monoclinic Sn$_9$Si$_7$ (space group Pm, No. 6) was studied in PET-MAD-S 1.6 (machine-learned potential), where its formation energy equals 0.18 eV atom⁻¹.
Within MS2, cubic NiFe$_3$ (space group Pm$\bar{3}$m, No. 221) (constrained to the Fe$_3$Pt lattice) is found to have a density of states within about 0.2 eV of the Fermi energy of 1.083 states/eV per atom, an avg. Fermi velocity v$_F$ of 2.924 10⁵ m/s, a spin polarisation of the electronic states near the Fermi level of -73.79 % and a maximum spin magnetic moment on a single atom of 2.833 Bohr magnetons.
GaAlP2 (space group P3m1) (-3% uniaxial strain along [11-20]) was studied in PBEsol, where its E$_{strain}$ equals 7.854 meV atom⁻¹ and its axial stress under uniaxial loading (tensile positive) equals -4.181 GPa.
Within PBE, trigonal Li$_2$F (space group P$\bar{3}$m1, No. 164) is found to have a calculated density of 1.496 g/cm^3, an average nearest-neighbor distance of 2.039 Å, a lattice parameter a of 2.887 Å, a lattice constant c of 5.055 Å and an avg. NN distance at the Li site (3 neighbors) of 2.039 Å.
Within PBEsol, AlPO4 (space group I-4) (remark: without LO-TO splitting) is found to have a top zone-centre optical mode of 1090 cm⁻¹.
trigonal Ga$_3$InS$_4$ (space group P3m1, No. 156) ((0001) biaxial strain, ε = +1%) was studied in r2SCAN+D3(BJ), where its m$_h$* (harmonic average over directions) equals 0.451 m_e, its E$_{strain}$ equals 1.696 meV atom⁻¹ and its mean in-plane stress σ$_∥$ (positive = tensile) equals 1.286 GPa.
Within r2SCAN+rVV10, SrAl2Si2 (space group P-3m1) is found to have a computed E$_g$ of 0.00 eV.
An atomically thin sheet of Sn$_3$PbO$_4$ (uniaxial strain of -1.2% parallel to the shortest primitive vector) was studied in PBEsol, where its lattice parameter a equals 4.017 Å, its unit cell dimension b equals 7.244 Å, its average nearest-neighbor distance equals 2.204 Å, its distance between the outermost atomic planes equals 2.419 Å, its smallest first-neighbour distance of tin equals 2.159 Å and its longest Sn–neighbour distance in the first coordination sphere equals 2.265 Å.
Within PBEsol, monoclinic Ti$_5$HfC$_3$N$_3$ (space group Cm, No. 8) is found to have a density of states within about 0.4 eV of the Fermi energy of 0.301 states/eV per atom.
Within PBEsol, rhombohedral GaScO$_3$ (space group R32, No. 155) is found to have a computed E$_g$ of 3.84 eV.
rhombohedral Al$_{10}$WNb (space group R$\bar{3}$, No. 148) (uniaxial strain ∥ [0001]: -2%) was studied in PET-OMat-S (machine-learned potential), where its cell volume per atom equals 15.8 Å^3/atom.
Within revPBE, orthorhombic NbTiSi$_4$ (space group F222, No. 22) is found to have a density of states within about 0.2 eV of the Fermi energy of 0.256 states/eV per atom.
Within PBE, monoclinic TaAlO$_4$ (space group C2/m, No. 12) (+4.5% strain along [010], no Poisson relaxation) is found to have an average nearest-neighbor distance of 1.892 Å, a smallest first-neighbour distance of aluminum of 1.842 Å and a longest Al–neighbour distance in the first coordination sphere of 2.041 Å.
orthorhombic ZnNiMg (space group Imma, No. 74) was studied in LDA, where its computed E$_g$ equals 0.00 eV.
trigonal Cd₆SeSTe₄ (space group P3) (-2.4% uniaxial strain along [1-100]) was studied in LDA, where its computed minimum direct energy gap equals 0.207 eV.
trigonal TiO$_2$ (space group P3$_2$21, No. 154) (+1.6% biaxial (0001) strain at constant perpendicular cell length) was studied in Buckingham (force field) (remark: without LO-TO splitting), where its top zone-centre optical mode equals 876 cm⁻¹. In experiments on unstrained TiO2 (P42/mnm), the highest zone-centre phonon is 828 cm⁻¹ (300 K, polarised Raman).